DFT results

LDA run on Ba3Bi2TeO9 (P-3c1) finished: calculated Eg (direct) = 2.25 eV
LAK run on K2AgIn3Se6 (C2/c), on the r2SCAN+rVV10 structure finished: calculated Eg (direct) = 1.91 eV
G0W0@HSE06 run on Hg₃AsS₄Br (P6₃mc), using the r²SCAN-relaxed structure finished: calculated Eg (direct) = 3.16 eV
mTASK run on CuMnO2 (C2/m), on the r2SCAN+U structure finished: calculated Eg (direct) = 0.96 eV
HSEsol run on LiInS₂ (Pna2₁) finished: calculated Eg (direct) = 3.32 eV [experiment: band gap = 3.57 eV (orthorhombic wurtzite-type (beta-NaFeO2 type), single crystal, 300 K, optical absorption edge)]
LC-ωPBE run on CsSbSe₂ (P2₁/c), r2SCAN+rVV10 optimized structure finished: calculated Eg (direct) = 6.46 eV
r²SCAN run on orthorhombic SrPbO3 (Pnma) finished: calculated Eg (direct) = 0.94 eV [experiment: band gap = 1.76 eV (optical)]
HSEsol run on monoclinic GeP (C2/m) finished: calculated Eg (direct) = 1.50 eV [experiment: band gap = 0.9 eV]